ordered Cd$_{0.5}$Zn$_{0.5}$O (space group R3m), (10$\bar{1}$0) biaxial strain, ε = +3% | PET-MAD-S 1.6 (machine-learned potential) | lowest zone-center optical phonon frequency (negative if imaginary): 59.74 cm^-1
InB$_4$AsSb$_4$ (space group R3m) | MACE-MPA-0 (machine-learned potential) | bulk modulus: 54 GPa
ordered Ge$_{0.25}$Si$_{0.75}$O$_2$ (space group P3m1) | PBE | volume per atom: 18.2 Å³/atom
Mn$_2$SiO$_4$ (manganese orthosilicate) (space group Fd$\bar{3}$m) | SevenNet-l3i5 (machine-learned potential) (remark: not the ground state) | polycrystalline longitudinal sound velocity: 7.265 km s⁻¹ | transverse elastic wave velocity in the polycrystal: 3.172 km s⁻¹ | θ$_D$ from the mean sound velocity: 478.8 K; vs lab value: Mn2SiO4 (olivine, Pnma): longitudinal speed of sound = 6.988 km/s (single crystal, 298 K, Hill average of single-crystal constants, resonance), transverse speed of sound = 3.636 km/s (single crystal, 298 K, Hill average of single-crystal constants, resonance), Debye temperature = 535.2 K (single crystal, 298 K, from elastic constants, Hill average of single-crystal constants, resonance)
NiPtAsI (space group P3m1) | SevenNet-0 (machine-learned potential) | volume per atom: 19.8 Å³/atom
GdAlO$_3$ (gadolinium aluminate) (space group R$\bar{3}$c), uniaxially strained by +3% along [1$\bar{1}$00] | HSE06 (remark: doubtful: the cells may differ in a second way, such as a distortion that only some of them made, so their differences needn't come from the stated change) | computed E$_g$: 6.08 eV; vs lab value: unstrained GdAlO3 (Pnma): optical gap = 7.08 eV (host exciton energy)
WTaC$_2$ (space group R$\bar{3}$m), +2.25% [11$\bar{2}$0]/[0001] shear strain | LDA | computed E$_g$: 0.00 eV
ordered Ga$_{0.75}$Al$_{0.25}$N (space group Cmmm), fixed Sc$_3$AlN$_4$ cell | PBE | mean nearest-neighbor separation: 2.158 Å | avg. NN distance at the Ga site (6 neighbors): 2.228 Å
TaAu$_3$Se$_3$S (space group R3m) | PBE | volume per atom: 28.4 Å³/atom
FeCoPBr, 2D sheet, fixed MnFePBr cell | PBEsol | thickness between the outermost atoms: 3.156 Å | avg. NN distance at the Co site (8 neighbors): 2.431 Å
ZrNbN2 (space group P4/mmm), -0.75% uniaxial strain along [100] | PBE | cell length c: 4.519 Å | density: 7.719 g/cm3 | mean nearest-neighbor separation: 2.247 Å | min. Nb–1NN distance: 2.247 Å | longest Nb–X distance (X = first-shell neighbor): 2.260 Å | average strain perpendicular to the loading direction: 0.229 %
PbZrBa$_2$O$_6$ (space group P4/mmm), (001) biaxial strain, ε = -1.5% | PBE | a: 4.230 Å | cell length c: 8.627 Å | density: 7.198 g/cm3 | mean nearest-neighbor separation: 2.285 Å | min. Zr–1NN distance: 2.099 Å | longest Zr–X distance (X = first-shell neighbor): 2.115 Å
VZnNa$_2$O$_4$ (space group P$\bar{6}$m2) | PBE | volume per atom: 13.5 Å³/atom
wurtzite magnesium oxide, 4.5 GPa | PBEsol | volumetric change: -9.463 %
SnS (tin monosulfide), 2D sheet | PBE | directional harmonic mean hole mass ⟨1/m$_h$*⟩⁻¹: 0.163 mₑ
AlCu$_2$Ir (space group R3m), 2.5 GPa | PBEsol | DOS within ~0.2 eV of E$_F$: 0.445 states/eV per atom